DFT results

* pyrochlore Y2V2O7: r2SCAN+U volume 11.4 Å³/atom
* (0001)-oriented Na6Cd2O2(O2)3 surface (space group P-6m2, No. 187): r2SCAN+rVV10 ionization energy 1.27 eV
* PON (phosphorus oxynitride) (space group P-6, No. 174): r2SCAN meta-GGA volume 15.4 Å³/atom
* Ga2O2(SeO3) (space group P1, No. 1): r2SCAN+rVV10 density 4.93 g/cm³, energy above competing phases 20 meV/atom, cohesive energy 4.49 eV/atom
* Mo3C2H (space group P-6m2, No. 187): r2SCAN meta-GGA bulk modulus 324 GPa
* LiBe2BO4 (space group I-42m, No. 121): r2SCAN meta-GGA formation energy -2.73 eV/atom
* PtIr2O6 (platinum iridium oxide) (space group Pmn21, No. 31): r2SCAN meta-GGA formation energy -0.84 eV/atom
* W2O5 (tungsten pentoxide) (space group Cm, No. 8): LDA+U, by the generalised Bloch theorem gain of a spin spiral over the lowest collinear order, by the generalised Bloch theorem 5.9 meV per magnetic atom, period of the spin spiral, by the generalised Bloch theorem 21 Å
* CuO (cupric oxide) (space group C2/c, No. 15): r2SCAN+U+rVV10 volume 9.8 Å³/atom; vs experimental value: CuO (Cc): volume = 10.16 Å³/atom (diffraction)
* CuBe2O3 (space group P42/mmc), double counting: following, bands: pbesol, kelvin: 600: PBEsol+DMFT at 600 K, paramagnetic paramagnet's largest lasting local moment along one axis by DMFT 0.85 μB, largest instantaneous local moment along one axis by DMFT 0.94 μB
* KCN (potassium cyanide) (space group P1, No. 1): r2SCAN meta-GGA bulk modulus 29 GPa; vs experimental value: KCN (cubic, Fm-3m): bulk modulus = 14.3 GPa (single crystal, 298 K, derived from single-crystal elastic constants)
* Cu3Co3Se8 (copper cobalt selenide) (space group R-3m, No. 166): r2SCAN meta-GGA volume 18.0 Å³/atom
* Li3Cu2Mg2Cr3O10 (space group C2/m): r2SCAN+U formation energy -2.17 eV/atom
* Li2Ni2(SO4)3 (space group Pbcn): r2SCAN+U density 3.11 g/cm³, energy above competing phases 19 meV/atom
* Rh2OS2 (space group P2/c, No. 13): r2SCAN+rVV10 net magnetic moment 0.00 μB/atom
* BaCuZnF7 (barium copper zinc fluoride) (space group P21/c, No. 14): r2SCAN meta-GGA volume 12.9 Å³/atom
* Mn2SiTeF6 (space group Fdd2, No. 43): r2SCAN+U formation energy -2.68 eV/atom
* Bi2SnO4 (bismuth tin oxide) (space group P21, No. 4): r2SCAN+rVV10 volume 17.4 Å³/atom
* Mn4Si3 (manganese silicide) (space group I-43d, No. 220): r2SCAN meta-GGA largest atomic moment 3.01 μB, magnetisation 1.47 T, size of the spin polarisation at Fermi level 21 %, lead of parallel spins over the best other order 33 meV per magnetic atom
* Ba2Sm2Mn4O11 (barium samarium manganese oxide) (space group P2, No. 3): r2SCAN meta-GGA (remark: 4f moments left out) largest atomic moment 3.33 μB, magnetisation 0.78 T, size of the spin polarisation at Fermi level 100 %, lead of parallel spins over the best other order 5 meV per magnetic atom
* Ti-Cr-Sn compound Ti3CrSn8 (space group C2, No. 5): r2SCAN meta-GGA volume 22.0 Å³/atom
* Co3Ni3C (cobalt nickel carbide) (space group P-3m1, No. 164), (0001) facet: r2SCAN meta-GGA surface energy 0.10 J/m2
* BaFe4As4 (space group Pmm2): r2SCAN meta-GGA volume 20.4 Å³/atom
* KCuCl3 (space group Ibam): r2SCAN+U net magnetic moment 0.00 μB/atom
* Fe3CoB3 (space group Pnma): r2SCAN meta-GGA (remark: the magnetic order is undecided) largest atomic moment 2.41 μB, magnetisation 1.38 T, size of the spin polarisation at Fermi level 32 %, lead of parallel spins over the best other order 1 meV per magnetic atom
* CuSi2 (copper silicide) (space group I-4m2, No. 119): r2SCAN meta-GGA density 3.93 g/cm³, cohesive energy 4.37 eV/atom, states at Fermi level 0.138 per eV per atom
* SnMoN2 (space group Aem2): r2SCAN+rVV10 formation energy -0.27 eV/atom
* VAu5BeSb3 (vanadium gold beryllium antimonide) (space group Fmmm, No. 69): r2SCAN+rVV10 formation energy -0.07 eV/atom
* Fe-Pt compound Fe3Pt (space group Fm-3m, No. 225): r2SCAN meta-GGA volume 13.0 Å³/atom; vs experimental value: Fe3Pt (Pm-3m): volume = 14.49 Å³/atom (diffraction)
* CrNbO5 (space group C2): r2SCAN+U+rVV10 formation energy -2.31 eV/atom
* Fe4GaS8 (iron gallium sulfide) (space group F-43m, No. 216), (210) facet: r2SCAN meta-GGA work function 5.63 eV
* grumiplucite (Bi2HgS4): r2SCAN+rVV10 net magnetic moment 0.00 μB/atom